Calculated properties

At the rigid-ion Morse (force field) level, Sr$_{2}$SnO$_{4}$ (strontium orthostannate) [Cmce] (-1% biaxial strain in the (100) plane) (remark: doubtful) shows a strain energy of 2.050 meV atom⁻¹ and an average in-plane stress (tensile positive) of -2.247 GPa.
At the AM05 level, Nb2C [P-3m1] (+1.6% biaxial strain in the (10-10) plane) shows a V/N of 14 A^3/atom.
At the HSE06 hybrid DFT level, CdBe3SeTe3 [R3m] (at 2 GPa) shows a calculated min. direct gap of 2.845 eV.
At the DFT (PBEsol) level, the barium titanium lead oxide Ba$_{2}$TiPbO$_{6}$ [Amm2] (remark: without LO-TO splitting) shows a top zone-centre optical mode of 682 cm⁻¹.
At the vdW-DF3-opt1 level, Pt$_{2}$Si (diplatinum silicide) [Fm$\bar{3}$m] shows a density of states within about 0.2 eV of the Fermi energy of 0.573 states/eV per atom and an average electron speed at the Fermi level of 5.107 10⁵ m/s.
According to SevenNet-l3i5 (machine-learned potential), the zirconium nickel copper silicide ZrNiCuSi$_{2}$ [I$\bar{4}$m2] has a lowest optical-branch frequency at the BZ center (negative for an imaginary mode) of 136.7 cm⁻¹.
According to HSE12, Pb$_{5}$SSe$_{3}$Te [R3m] has a calculated band gap of 0.9 eV.
According to MS2, δ-AuSn (+1% uniaxial strain along [0001], other dimensions held) has a density of states within about 0.2 eV of the Fermi energy of 0.331 states/eV per atom, an average electron speed at the Fermi level of 11.53 10⁵ m/s, a strain energy of 1.508 meV atom⁻¹ and a longitudinal stress in uniaxial tension (+) or compression (−) of 1.808 GPa.
According to DFT (PBEsol), omega-phase zirconium has a density of states within about 0.2 eV of the Fermi energy of 0.990 states/eV per atom, an average electron speed at the Fermi level of 3.323 10⁵ m/s, an intraband plasma frequency ω$_{p}$ (isotropic average) of 4.195 eV, a Drude plasma frequency for light polarized in the basal plane of 4.176 eV, a Drude plasma frequency for light polarized along c of 4.233 eV and a (ρλ)_avg over directions of 12.29 10⁻¹⁶ Ω m².
According to optB88-vdW, W4Te5Se3 [Cm] has a reciprocal of the direction-averaged inverse hole effective mass of 1.206 m_e.
According to DFT (PBEsol), the hafnium rhodium platinum silicide HfRhPtSi [I$\bar{4}$m2] (on the lattice of HfRhPtAl) has a mean distance to the closest neighbouring atom of 2.761 Å and an average of the 12 shortest interatomic distances from the Si site of 2.806 Å.
At the DFT (PBEsol) level, AuGaSeTe [Cc] shows a lowest optical-branch frequency at the BZ center (negative for an imaginary mode) of 12.28 cm⁻¹.
Experimentally, CdGa2Te4 (I-4) has a volume of 31.32 Å³/atom (diffraction). At the DFT-LDA level, CdGa$_{2}$Te$_{4}$ (cadmium gallium telluride) [P$\bar{4}$2m] shows a V/N of 31 A^3/atom.
At the PET-MAD-S 1.6 (machine-learned potential) level, intermetallic LiZrIn$_{6}$ [P4/mmm] shows an elastic constant C$_{44}$ of 28.33 GPa, a ν$_{VRH}$ of 0.302, a polycrystalline longitudinal elastic wave velocity v$_{l}$ of 3.570 km/s, a S-wave velocity of the polycrystalline material of 1.900 km/s and a Θ$_{D}$ (elastic) of 224.7 K.
According to HSE06 hybrid DFT, Na$_{3}$TaS$_{4}$ (sodium tetrathiotantalate) [I$\bar{4}$2m] (remark: doubtful) has a reciprocal of the direction-averaged inverse hole effective mass of 3.314 m_e.
According to rev-vdW-DF2, AlGaSTe [P3m1] has an enthalpy of formation of -0.6 eV atom⁻¹.
According to OFR2, TiVB4 [P6/mmm] (2 + 2 superlattice) has a density of states within about 0.4 eV of the Fermi energy of 0.285 states/eV per atom.
According to HSE06 hybrid DFT, KLiSO4 [F-43m] has a calculated min. direct gap of 6.576 eV.
According to N12-SX, Mo$_{3}$SSe$_{4}$Te [Cm] has a calculated min. direct gap of 0.869 eV.
At the HSE06 hybrid DFT level, AsBiFr$_{4}$Sb$_{4}$ [Fmm2] shows a calculated min. direct gap of 0.765 eV.
According to DFT (PBEsol), AsF$_{5}$K$_{2}$O [I4mm] has an elastic constant C$_{44}$ of 9.03 GPa, a maximum zone-centre vibrational frequency of the computational cell of 846.2 cm⁻¹, a ν$_{VRH}$ of 0.296, a polycrystalline longitudinal elastic wave velocity v$_{l}$ of 3.166 km/s, a S-wave velocity of the polycrystalline material of 1.703 km/s and a Θ$_{D}$ (elastic) of 226.2 K.
According to DFT (PBEsol), PtAgCu2 [P4mm] (on the lattice of NiAgCu2) has a mean distance to the closest neighbouring atom of 2.468 Å and an average of the 12 shortest interatomic distances from the Pt site of 2.664 Å.
According to PET-MAD-S 1.6+D3(BJ) (machine-learned potential), KRbMg3GeP4 [P2] (-1.2% uniaxial strain along [001]) has a strain energy of 0.418 meV atom⁻¹ and a longitudinal stress in uniaxial tension (+) or compression (−) of -0.453 GPa.
According to TM, CSi$_{2}$Sn$_{5}$ [P3m1] has a V/N of 25 A^3/atom.
According to r2SCAN-L, GeHf$_{2}$N [P6$_{3}$/mmc] (-1.2% biaxial strain in the (0001) plane) has a calculated band gap of 0.0 eV.
According to r2SCAN meta-GGA, intermetallic ScInAuAl [Pmmm] (on the lattice of ScInGaAl) (remark: doubtful) has an average electron speed at the Fermi level of 7.211 10⁵ m/s.
Experimentally, unstrained Li3N (P6/mmm) has a volume of 11.36 Å³/atom (diffraction). At the vdW-DF-cx level, Li$_{3}$N (lithium nitride) [Pm$\bar{3}$m] (-1% uniaxial strain along [001]) shows a V/N of 15 A^3/atom.
According to r2SCAN+D3(BJ)-ATM, CaS$_{3}$ (calcium trisulfide) [Aea2] (-1.5% biaxial strain in the (001) plane) has a V/N of 22 A^3/atom.
According to HSE06 hybrid DFT, Sc2AlInO6 [P21/c] has a calculated band gap of 6.0 eV.
At the PET-MAD-S 1.6 (machine-learned potential) level, the lithium tantalum nitride LiTaN$_{2}$ [I$\bar{4}$2d] (on the lattice of LiVN2) shows a lowest optical-branch frequency at the BZ center (negative for an imaginary mode) of 166.2 cm⁻¹.
At the r2SCAN meta-GGA level, thortveitite (scandium disilicate) [C2/m] (+1.5% biaxial strain in the (100) plane) shows a maximum distance from O to its first-shell neighbors of 1.641 Å and a strain perpendicular to the (100) plane of -1.218 %.
At the DFT-LDA level, intermetallic AuCu [R$\bar{3}$m] (remark: doubtful: it includes the strain energy of another functional's geometry) shows a total energy with respect to the I41/amd structure of 59.95 meV atom⁻¹.